| formula | space group | functional | remark | volume [Å³ per atom] | lab value |
|---|---|---|---|---|---|
| Hf2 Pd1 Pt3 | #99 | PET-MAD-S 1.6 (machine-learned potential) | - | 17.1 | - |
| Au1 Ca5 Zn4 | #123 | DFT (r2SCAN) | - | 24.2 | - |
| ZnTe (zinc telluride) | #129 | r2SCAN+rVV10 | - | 27.6 | ZnTe (F-43m): volume = 28.08 Å³/atom (diffraction) |
| ScAlO3 perovskite | Pnma | SevenNet-0 (machine-learned potential) | - | 9.6 | volume = 9.30 Å³/atom (293 K, diffraction) |
| Mo1 Nb1 W1 | #107 | DFT (r2SCAN) | - | 16.4 | - |
| ordered Pb4Se2.5S0.5 | #12 | hybrid DFT (HSE06) | - | 29.4 | - |
| Mo1 S3 Te1 W1 | #6 | PET-OMat-S+D3(BJ) (machine-learned potential) | - | 19.4 | - |
| S3 Sb1 Y1 | #11 | DFT (PBEsol) | - | 22.3 | - |
| B1 Hf5 N4 | #87 | DFT (PBEsol) | - | 11.8 | - |
| ordered Nb3Al0.5Ga0.5 | #200 | PET-MAD-S 1.6 (machine-learned potential) | - | 17.4 | - |
| WMo2S6 | Cm | rVV10 | - | 18.5 | - |
| Be4 Li1 Na3 Sb4 | #107 | DFT (PBEsol) | - | 20.6 | - |
| Co4 Fe5 Ni1 | #83 | MACE-MPA-0 (machine-learned potential) | - | 11.7 | - |
| TaVPt6 | Pmm2 | DFT (r2SCAN) | - | 15.2 | - |
| Al3 Mn1 | #69 | hybrid DFT (HSE06) | doubtful | 15.8 | - |
| As4 Ba8 S1 Se1 | #216 | PET-OMat-S+D3(BJ) (machine-learned potential) | - | 44.3 | - |
| Cu4 S6 Si1 Sn1 | #8 | HSE12 | - | 19.1 | - |
| Ca1 In1 Mg1 Zn4 | #119 | DFT (r2SCAN) | - | 19.1 | - |
| Al3 Ga2 Mg3 Pd1 | #189 | PET-OMat-S (machine-learned potential) | - | 18.2 | - |
| C5 Ca4 Fe1 Ni2 | #12 | PET-OMat-S (machine-learned potential) | not the ground state | 15.9 | - |
| Au5 Cu4 Mg1 | #123 | DFT (r2SCAN) | - | 15.1 | - |
| Cr1 Hf7 N4 Zn4 | #8 | MACE-MPA-0 (machine-learned potential) | - | 15.1 | - |
| Ga1 Sn1 Te1 | #12 | HSE06+D3(BJ) | - | 30.7 | - |
| Au2 Hf2 In1 | #136 | DFT (r2SCAN) | - | 19.9 | - |
| In6 Pt1 Sr2 | #164 | DFT (r2SCAN) | - | 26.1 | - |
| Ni1 Sc1 | #221 | DFT (PBEsol) | - | 15.2 | volume = 15.94 Å³/atom (diffraction) |
| Au1 Br3 I2 K2 | #1 | hybrid DFT (HSE06) | - | 39.6 | - |
| Al2 C3 Ga1 Mn3 Sc6 | #12 | DFT (r2SCAN) | - | 15.2 | - |
| Bi1 Hf3 Pd3 Sb2 | #189 | PET-OMat-S (machine-learned potential) | - | 20.4 | - |
| SrPo | Fm-3m | DFT (r2SCAN) | - | 40.3 | volume = 39.23 Å³/atom (diffraction) |
| Ga2 In2 P3 Sb1 | #8 | PET-OMat-S (machine-learned potential) | - | 25.9 | - |
| Br1 I5 In2 K2 | #1 | DFT (PBEsol) | - | 41.4 | - |